Calculated properties

SnB2O3F2 [P31m] was studied in r²SCAN, where its calculated band gap equals 4.98 eV. Experimentally, it has a band gap of 5.1 eV (powder, UV-vis reflectance).